Computed values

With LAK, we obtain for V3Hf3GeSi2 (P-62m) a density of states within about 0.2 eV of the Fermi energy of 0.588 states/eV per atom.
With MS1, we obtain for PbSrSTe (R3m) a hole eff. mass (directional harmonic avg.) of 0.851 mₑ.
With TPSS, we obtain for strontium cadmium tungsten oxide (SrCdW2O8) (I-4) an electron band mass of 0.90 mₑ.
Calculations on ScAsO3 (R3m) with DFT (PBEsol) yield a V/N of 14 Å³ per atom.
With r2SCAN meta-GGA, we obtain for calcium magnesium mercury arsenide (Ca2MgHgAs4) (I-4m2) a density of states within about 0.2 eV of the Fermi energy of 0.164 states/eV per atom.
With r2SCAN meta-GGA, we obtain for the Nb-Sn compound NbSn (P2_13) a crystal density of 8.706 g cm⁻³, an average nearest-neighbor distance of 2.764 Å, a unit-cell edge length a of 5.445 Å and a minimum distance from Sn to any other atom of 2.764 Å.
Calculations on ZrSiC2 (P6_3mc) with r2SCAN meta-GGA yield an electron band mass of 0.25 mₑ.
Calculations on Cu2ZnTiS2Se2 (C2) with PET-OMat-S (machine-learned potential) yield an E − E(Fmm2 ordering) of 0.826 meV atom⁻¹.
Calculations on TlAsP2Te6 (P2_1) with DFT (PBEsol) (remark: doubtful) yield an electron band mass of 0.43 mₑ.
With r2SCAN+rVV10, we obtain for C26H10N4O4 (P-1) a V/N of 11 Å³ per atom.
Experiment gives Li3N (P6/mmm) a volume of 11.36 Å³/atom (diffraction). Calculations on alpha-lithium nitride with DFT-LDA yield a V/N of 11 Å³ per atom.
Calculations on CdMgSeTe (R3m) with PBE0 yield a theoretical E_gap of 2.5 eV.
With HSE06 hybrid DFT, we obtain for the Ta-Co-Ir compound TaCoIr (P6_3/mmc) (remark: without LO-TO splitting) a top zone-centre optical mode of 246 cm⁻¹.
Calculations on ordered InTe0.25S0.75 (C2/m) (0% unlike-species pairs, Cm ordering) with DFT (PBEsol) yield a V/N of 25 Å³ per atom.
With PET-OMAD-S+D3(BJ) (machine-learned potential), we obtain for Hf3SnS5Se3 (P3m1) a V/N of 22 Å³ per atom.
With HSE06+D3, we obtain for OCl2 (I4_1/amd) (at 0.5 GPa) a volume strain εV of -7.951 %.
Calculations on C16H12Te2 (P2_1) with HSE06+D3 yield a theoretical direct gap Eg,dir of 2.777 eV and a hole eff. mass (directional harmonic avg.) of 2.491 mₑ.
With DFT-LDA, we obtain for Hg3S2Se (P6_3mc) (+2% biaxial strain parallel to (0001)) a V/N of 26 Å³ per atom.
With r2SCAN+SOC, we obtain for Hf2VC2N (Imm2) a formation energy from the elements of -1.1 eV/atom.
With SevenNet-l3i5 (machine-learned potential), we obtain for the Mn-Sn compound MnSn6 (Cmcm) (at 1 GPa) a V/N of 25 Å³ per atom.
With r2SCAN meta-GGA, we obtain for MoBO4 (I-4) (constrained to the CrBO4 lattice) a largest on-site spin moment of 0.826 μ_B and a median optical excitation energy of 6.626 eV.
Calculations on MgLa2CoCu (P4/mmm) with mBEEF yield a formation energy from the elements of 0.0 eV/atom.
Calculations on InPd6Te (P4/mmm) (+2% uniaxial strain along [110]) with DFT (PBEsol) yield a V/N of 16 Å³ per atom.
Calculations on the Mn-Pt compound Mn5Pt (Pmmm) with TASK yield a density of states within about 0.2 eV of the Fermi energy of 0.889 states/eV per atom.